Computed values

crystal & symmetry & theory & remark & E_form [eV/atom] & observed \\
\hline
ordered Sn0.5Ge0.25Si0.25 & P-4m2 & PBEsol & - & 0.09 & - \\
F1 Mg2 Mo1 N2 & P-6m2 & PBEsol & - & -1.25 & - \\
InAl2NAs2 & Imm2 & PBEsol & - & -0.29 & - \\
C15 LaPt2 & - & WC & doubtful: it includes the strain energy of another functional's geometry & -1.06 & - \\
NaCl-type yttrium monoselenide & - & PBEsol & - & -1.85 & - \\
MgHg2PAs & P3m1 & PBEsol & - & -0.02 & - \\
La2NiSiO6 & P4/mmm & PBE & - & -2.63 & - \\
silicon carbide & P63/mmc & rSCAN & doubtful: it includes the strain energy of another functional's geometry & 0.50 & SiC (F-43m): formation enthalpy -73.1 kJ/mol (give or take 0.033, at 298 K) \\
InI & P63/mmc & r2SCAN & - & -0.55 & InI (Cmcm): formation enthalpy -116.3 kJ/mol, or -0.6027 eV/atom (298 K) \\
TaB2 & P63/mmc & PBEsol & - & -0.71 & TaB2 (P6/mmm): formation enthalpy -194.7 kJ/mol (298 K, calorimetry) \\
ZnSiO3 & Pnma & PBEsol & - & -2.11 & ZnSiO3 (phase not stated): formation enthalpy -1260 kJ/mol (298 K) \\
Li5ScN2Te & P4/mmm & LDA & - & -0.89 & - \\
La1 S4 V1 & P2/m & LDA & doubtful: it includes the strain energy of another functional's geometry & -1.30 & - \\
RbYAg8 & C2/m & r2SCAN+SOC & doubtful: it includes the strain energy of another functional's geometry & 0.04 & - \\
ordered Ga0.5In0.5N & R-3m & PET-OMAD-S (machine-learned potential) & - & 0.04 & - \\
Mg3P & Pm-3m & LDA & - & -0.17 & - \\
lanthanum silver oxysulfide & P4/nmm & MACE-MPA-0 (machine-learned potential) & - & -2.09 & - \\
Al3 O6 Sc1 & R-3 & PBEsol & - & -3.22 & - \\
O9 Pb3 Sn2 Zr1 & Cmm2 & MACE-MPA-0 (machine-learned potential) & - & -1.88 & - \\
bismuth vanadate & Cmmm & rSCAN & doubtful: it includes the strain energy of another functional's geometry & -1.81 & - \\
Mo3 Se2 Sn1 Te6 & Cm & LDA & doubtful: it includes the strain energy of another functional's geometry & -0.18 & - \\
pyrite cobalt disulfide & - & LDA & doubtful: it includes the strain energy of another functional's geometry & -0.67 & formation enthalpy -36.6 kcal/mol (pyrite, 298 K) \\
B7 N6 P1 & I-4m2 & PBEsol & - & -1.01 & - \\
Bi1 O6 Sr2 Ti1 & P4/mmm & PBE & - & -2.37 & - \\